MS-PBEl predicts that HfVSe2Te2 [#8] (remark: doubtful) has a density of states within about 0.2 eV of the Fermi energy of 0.329 states/eV per atom.
DFT (LDA) gives C16H11IO [#1] (remark: doubtful: it includes the strain energy of another functional's geometry) a formation energy per atom of -0.07 eV per atom.
BEEF-vdW gives Hf [R-3m] a V/N of 22.5 Å³ per atom. In the lab, Hf (P63/mmc) shows a volume of 22.38 Å³/atom (diffraction).
WC gives wurtzite-derived orthorhombic zinc tin nitride [#33] a calculated band gap of 0.22 eV.
DFT-HSE06 predicts that L12 FePd3 (at 2.5 GPa) has a density of states within about 0.2 eV of the Fermi energy of 0.323 states/eV per atom, a spin polarization ratio near the Fermi energy of -51.76 % and a maximum local spin moment of 3.840 Bohr magnetons. In the lab, FePd3 (Cu3Au type, Pm-3m) at ambient pressure shows an ordered moment of 3.1 μB (for Fe, atomically ordered, neutron diffraction).
DFT (LDA) predicts that Fe2BC3 [#42] (remark: doubtful: it includes the strain energy of another functional's geometry) has a formation energy per atom of 0.25 eV per atom.
DFT-PBEsol gives CaZn7O12 [#204] a reflectance (589 nm) of 63.32 %, a refractive index at a wavelength of 589 nm of 0.901, an imaginary part of the refractive index at 589 nm of 2.492, a refractive index at a wavelength of 193 nm of 1.783 and an imaginary part of the refractive index at 193 nm of 0.375.
DFT-PBEsol predicts that Zr4Li [#12] has a formation energy per atom of 0.12 eV per atom.
DFT-HSE06 gives Sr3MoO6 [#12] (at 20 GPa) a calculated minimum direct band gap of 4.182 eV and a median optical transition energy of 10.17 eV.
M06-2X gives SnWO5 [#5] (+3% uniaxial strain along [010]) a calculated minimum direct band gap of 7.193 eV.
MACE-MPA-0 (machine-learned potential) predicts that AgCSe3 [#167] (remark: doubtful: it relaxed to a cell whose proportions differ from the given one's by over 8%; without LO-TO splitting) has a highest-frequency Γ mode without LO–TO splitting of 583 cm-1.
PBEsol+D3 predicts that MgSnCl6 [#148] has a B0 of 38 GPa.
DFT-PBEsol predicts that HfZr2PtAu2Al3 [#38] (-3% biaxial strain in the (001) plane) has a V/N of 17.3 Å³ per atom.
DFT-PBEsol predicts that InGa2Al3N6 [#156] has a wavenumber of the lowest-lying optical phonon at the Brillouin zone centre (negative if imaginary) of 69.87 cm-1.
DFT-r2SCAN gives Mn5FeC2 [#31] (at 6 GPa) a V/N of 8.7 Å³ per atom.
DFT-r2SCAN predicts that Rb2CaSn2Se4 [#12] has a conduction-band effective mass of 0.33 mₑ.